According to PBEsol, a sheet of VCl3 (+4.5% biaxial strain in its plane) has a density of states within about 0.2 eV of the Fermi level of 0.924 states/eV per atom, a spin polarisation near the Fermi level of 100 %, a largest spin moment on one atom of 1.828 μB, an energy relative to the unstrained cell of 5.837 meV/atom and a mean in-plane stress, positive in tension of 0.619 N/m.
At the Stillinger-Weber (force field) level, wurtzite HgSe (remark: without LO-TO splitting) shows a highest zone-center phonon frequency of 216 cm-1. When HgSe (F-43m) is measured, the highest zone-centre phonon is 133 cm⁻¹ (90 K, Raman scattering).